Q: What does PBEsol give for tetragonal Hf2Ti2O (P4/mmm, No. 123)?
A: The incompressibility is 151 GPa.

Q: What does r²SCAN give for cubic Rb2CdF6 (Fm-3m, No. 225) (remark: doubtful)?
A: The average nearest-neighbor distance at the 6-coordinate Cd site is 2.045 angstrom.

Task: estimate the PBEsol result for rhombohedral ThNF (R-3m, No. 166) (+1.5% biaxial strain in the (0001) plane) (remark: without LO-TO splitting).
Answer: highest optical phonon frequency at Γ 566 cm⁻¹

Task: estimate the r²SCAN result for cubic Pd4Al3In5 (P-43m, No. 215).
Answer: computed E_gap 0.0 eV

Q: What does r²SCAN give for tetragonal Ga7As6N (I-4m2, No. 119)?
A: The average volume per atom is 21 Å^3/atom.

Task: estimate the r²SCAN result for In3NAs2 (I-4m2) (remark: without LO-TO splitting).
Answer: highest optical phonon frequency at Γ 392 cm⁻¹

Q: What does SCAN give for Sc3CoAl3Si2 (P-62m) (remark: doubtful: it includes the strain energy of another functional's geometry)?
A: The formation energy per atom is -0.8 eV atom⁻¹.

Task: estimate the r²SCAN result for monoclinic In5GaN2Bi4 (C2, No. 5).
Answer: average volume per atom 27 Å^3/atom

Task: estimate the LDA result for monoclinic AuS (C2/m, No. 12) (-2.25% biaxial strain in the (100) plane).
Answer: computed E_gap 0.8 eV

Q: What does LDA give for BaO2 (I41/amd) (remark: doubtful: a missing or small moment may come from starting with too little spin, or none)?
A: The electronic density of states near the Fermi level (within about 0.2 eV) is 1.206 states/eV per atom and the ΔE (vs. I4/mmm phase) is 1070 meV per atom.

Task: estimate the PET-OMat-S (machine-learned potential) result for cubic ScLaNi4 (F-43m, No. 216).
Answer: average volume per atom 15 Å^3/atom

Q: What does PBEsol give for orthorhombic TaNbVN3 (Amm2, No. 38)?
A: The formation energy per atom is -1.3 eV atom⁻¹.

Q: What does MACE-MPA-0 (machine-learned potential) give for rhombohedral CdIn2SiO6 (R3, No. 146)?
A: The G_VRH is 60.92 GPa, the VRH Young's modulus is 161.1 GPa, the C11 is 279.3 GPa, the C12 is 142.6 GPa, the C13 is 83.24 GPa and the C33 is 214.3 GPa.

Task: estimate the HSE06+D3(BJ) result for trigonal H2Cd2O3 (P-3m1, No. 164).
Answer: average volume per atom 11 Å^3/atom

Q: What does G0W0+BSE give for monoclinic BaTiAs2O8 (C2/m, No. 12)?
A: The lowest direct exciton binding energy is 1.196 eV and the BSE refractive index at 589 nm is 1.859.

Q: What does PBEsol give for rhombohedral SiGe (R-3m, No. 166) (+1% biaxial strain in the (11-20) plane)?
A: The average volume per atom is 22 Å^3/atom.

Q: What does r²SCAN give for AlIn3P2AsSb (P1) (+2% uniaxial strain along [010], other dimensions held)?
A: The computed E_gap is 0.8 eV.

Task: estimate the LDA result for wurtzite CdTe (+3% shear strain between [11-20] and [1-100]).
Answer: E(ε) − E(0) 1.191 meV per atom and tangential stress 0.376 GPa

Task: estimate the LDA result for B2 VRu.
Answer: average volume per atom 13 Å^3/atom
Measurements on it find a volume of 13.37 Å³/atom (diffraction).

Q: What does B1WC give for trigonal Sn4Pb2SeTe5 (P3m1, No. 156)?
A: The computed E_gap is 0.5 eV.

Task: estimate the r²SCAN result for rhombohedral Sc2InSb (R-3m, No. 166).
Answer: average volume per atom 26 Å^3/atom

Task: estimate the PBEsol result for tetragonal LaIrGa5 (P4/mmm, No. 123).
Answer: incompressibility 96 GPa

Task: estimate the PBEsol result for Rb3LuCl6 (R-3).
Answer: frequency of the lowest Γ-point optical mode (negative values denote imaginary frequencies) 50.45 cm⁻¹, one-third of the trace of the high-frequency dielectric tensor 2.526, direction-averaged n(0) 1.589 and birefringence Δn (n_e − n_o) 0.010

Q: What does HSE06 give for monoclinic La3NOSe2 (C2/m, No. 12)?
A: The computed E_gap is 2.7 eV.